When NaPdPaTe3 (Cmcm, #63) is calculated with r2SCAN+rVV10, the calculated least direct gap is 0.54 eV and the calculated band gap with spin-orbit coupling is 0.25 eV.

When TlMoF4 (C2/c, #15) is calculated with r2SCAN+U, the electron effective mass is 0.59 electron masses.

When Ti2PbC MAX phase is calculated with r²SCAN, the field gradient Vzz (Ti) is 2.64 ×10²¹ V/m², the field gradient's asymmetry (Ti) is 0.00, the quadrupole coupling size (Ti) is 15.7 MHz, the highest NQR line (Ti) is 3.37 MHz, the field gradient Vzz (Pb) is -66.1 ×10²¹ V/m² and the field gradient's asymmetry (Pb) is 0.00.

When Rb2UBrCl6 (P1, #1) is calculated with r2SCAN+U, the electron effective mass is 20.00 electron masses.

We ran HSE06 on Bi3Al5S12 (Ia-3d, #230) and found that its calculated least direct gap is 2.88 eV, its calculated band gap with spin-orbit coupling is 2.21 eV and its calculated least direct gap with spin-orbit coupling is 2.21 eV.

When CaMgAu (P-62m, #189) is calculated with r²SCAN, the shear modulus is 22.4 GPa, the Young's modulus is 59.1 GPa, the Poisson ratio is 0.32, the density is 6.15 g/cm³, the hydrostatic bulk modulus is 54.0 GPa and the universal anisotropy index is 0.29.

When Ca2PdPt3 (R-3m, #166) is calculated with r²SCAN, the interband ε2 (3 eV) is 11 and the interband ε2 (5 eV) is 4.8.

We ran r²SCAN on ZnGa9Al2 (P4/mmm, #123) and found that its absorption of a small sphere in water (400 to 700 nm) is 2.2 μm²/μm³ and its absorption of a small sphere in water (700 to 1350 nm) is 0.53 μm²/μm³.

When A15 Fe is calculated with r²SCAN, the mean Bader basin volume (Fe) is 12.0 Å³.

We ran r2SCAN+rVV10 on C2H14Cl2CuN10O14 (P-1) and found that its formation energy is -0.32 eV per atom.

When BiFeO3 (R-3, #148) is calculated with r2SCAN+U, the electron density of states mass is 7.0 m_e, the effective density of conduction states at 300 K is 4.7e+20 per cm³, the distance to the next conduction band of its spin is 0.02 eV, the hole mass is 5.1 m_e, the hole density of states mass is 5.8 m_e and the effective density of valence states at 300 K is 3.5e+20 per cm³.

We ran r2SCAN+U on BaTi11O20 (P-1, #2) and found that its electron density of states mass is 7.3 m_e, its effective density of conduction states at 300 K is 4.9e+20 per cm³, its distance to the next conduction band of its spin is 0.01 eV, its hole density of states mass is 12 m_e, its effective density of valence states at 300 K is 9.9e+20 per cm³ and its distance to the next valence band of its spin is 0.06 eV.

When C13H17ClN2O (P-1, #2) is calculated with r2SCAN+rVV10, the elastic constant (C11) is 22.8 GPa, the elastic constant (C12) is 6.3 GPa, the elastic constant (C13) is 5.1 GPa, the elastic constant (C22) is 44.0 GPa, the elastic constant (C23) is 6.8 GPa and the elastic constant (C33) is 24.1 GPa.

When SrCaAg2 (Pmma) is calculated with r²SCAN, the bulk modulus is 34 GPa.

When CaLaMgTaO6 (Pc, #7) is calculated with r²SCAN, the elastic constant (C44) is 102 GPa, the elastic constant (C55) is 90.8 GPa, the elastic constant (C66) is 74.3 GPa, the elastic constant (C15) is 3.2 GPa, the elastic constant (C25) is -1.4 GPa and the elastic constant (C35) is 0.1 GPa.

When Mg2WPt9 (P4/mmm, #123) is calculated with r²SCAN, the volume is 15.2 Å³ per atom.

We ran HSE06 on NiTe2O5 (Pnma, #62) and found that its sizes of the largest moments within atomic spheres (Ni) is 1.72 μB.

We ran r²SCAN on La5Sn3N (P63/mcm) and found that its absorption of a small sphere in water (400 to 700 nm) is 16 μm²/μm³ and its absorption of a small sphere in water (700 to 1350 nm) is 5.7 μm²/μm³.

When Hf2Al (I4/mcm, #140) is calculated with r²SCAN, the electrons per atom (filled shells, Hf 5d) is 3.0, the band centre from the Fermi level (filled shells, Hf 5d) is -1.19 eV, the electrons per atom (filled shells, Al 3p) is 2.5 and the band centre from the Fermi level (filled shells, Al 3p) is -2.31 eV.

When Ti2Co4GaGe (R-3m) is calculated with r2SCAN+SOC, the orbital moments (spins along c, Ti) is -0.006 μB and the orbital moments (spins along a, Ti) is -0.006 μB.

When 121Sb Mössbauer spectroscopy of Ti2NiSb2 (P6_3/mmc, #194) is calculated with r²SCAN, the mean isomer shift against InSb is 2.02 mm/s.

We ran r2SCAN+rVV10 on CaLaNi2 (R3m) and found that its mean Bader charge (Ca) is 1.19 e, its mean Bader charge (La) is 0.67 e and its mean Bader charge (Ni) is -0.93 e.

When IrPSe (P2_1/c, #14) is calculated with r²SCAN, the electron effective mass is 0.79 electron masses.

When Na3PuV2S6 (C2/m, #12) is calculated with r2SCAN shifted to the HSE06 gap, the onset of direct absorption at 10 per μm is 1.10 eV and the efficiency of an ideal solar cell 0.5 μm thick by direct absorption is 24.8 %.

As measured, C6H12O (Pc) has a volume of 7.78 Å³/atom (2 K, diffraction). When C6H12O (Pc) is calculated with r2SCAN+rVV10, the volume is 7.4 Å³ per atom.

We ran r²SCAN on ErTl3 (Pm-3m, #221) and found that its plasma frequency is 6.74 eV, its rms Fermi velocity is 9.88 ×10⁵ m/s and its resistivity times mean free path is 11.5 ×10⁻¹⁶ Ω m².

When Mg5Rh2 (R-3m, #166) is calculated with r²SCAN, the wavelength (dip in reflectance) is 480 nm and the reflectance (dip in reflectance) is 48 %.

We ran r2SCAN+U on SrWF6 (P-1, #2) and found that its hole mass (at 12° from [01−1]) is 32 m_e.

We ran r²SCAN on Zr4Fe7Ge6 (Im-3m, #229) and found that its magnetic moment is 0.00 μB per atom.

When SrAgCu2F8 (I-4) is calculated with r2SCAN+U, the site moments (Ag) is 0.59 μB.

We ran r²SCAN on CuSbF7 (Imma) and found that its hole mass (along b) is 29 m_e.

When Sr2Pt4AgSi3 (P-4m2, #115) is calculated with r²SCAN, the formation energy is -0.83 eV per atom.